| formula | symmetry | functional | result | expt. |
|---|---|---|---|---|
| titanium tin fluoride TiSnF8 | C2 | r2SCAN+rVV10 | average volume per atom 13.1 Å3/atom | - |
| potassium cobalt oxide KCo2O3 | Cm | r2SCAN+U+rVV10 | highest magnetic moment on any atom 2.70 Bohr magnetons; magnetic polarization J 0.00 T; energy advantage of parallel spin alignment over the best alternative arrangement -125.5 meV per magnetic atom | - |
| lead platinum iodide Pb2PtI6 | P21/c | r2SCAN+rVV10 | average volume per atom 35.7 Å3/atom | - |
| KHg2 intermetallic | P6/mmm | DFT-r2SCAN | heat of formation -0.28 eV atom⁻¹ | KHg2 (orthorhombic, Imma): formation enthalpy = -18.5 kcal/mol, or -0.267 eV/atom (298 K) |
| delafossite AgCrO2 | - | DFT-PBE | average volume per atom 12.1 Å3/atom | volume = 11.90 Å³/atom (diffraction) |
| yttrium manganese phosphide YMn2P2 | I4/mmm | DFT-r2SCAN | average volume per atom 16.1 Å3/atom | - |
| MgPuO2(OH)4·2H2O | P-1 | DFT-HSE06 | magnetic moment 0.11 Bohr magnetons per atom | - |
| thallium lanthanum copper oxide TlLaCu2O4 | P4/mmm | r2SCAN+rVV10 | bulk modulus 105 GPa | - |
| thallium silver copper telluride Tl2AgCuTe2 | P4/nmm | DFT-HSE06 | calculated VBM–CBM gap 0.63 eV | - |
| K2Mn2VS4 | Ibam | r2SCAN+rVV10 | heat of formation -1.24 eV atom⁻¹ | - |
| tetragonal BiCoO3 | - | DFT-r2SCAN | average volume per atom 13.1 Å3/atom | - |
| molybdenum fluoride MoF3 | P-62c | DFT-r2SCAN | calculated Eg^dir 2.88 eV | - |
| beryllium indium sulfide BeIn2S4 | Fd-3m | DD-RSH-CAM with spin-orbit coupling | calculated bandgap difference (lowest direct − fundamental, DD-RSH-CAM) 0.02 eV | - |
| lithium iron palladium nitride LiFe6PdN2 | P42/mmc | DFT-r2SCAN | crystal density 7.14 g/cm3; atomization energy per atom 4.49 eV atom⁻¹; total density of states (TDOS) at EF 0.478 per eV per atom | - |
| Li3Pd4In4 intermetallic | P3m1 | r2SCAN+rVV10 | magnetic moment 0.00 Bohr magnetons per atom | - |
| SnCl2F2 | Cmce | r2SCAN+rVV10 | bulk modulus 16 GPa | - |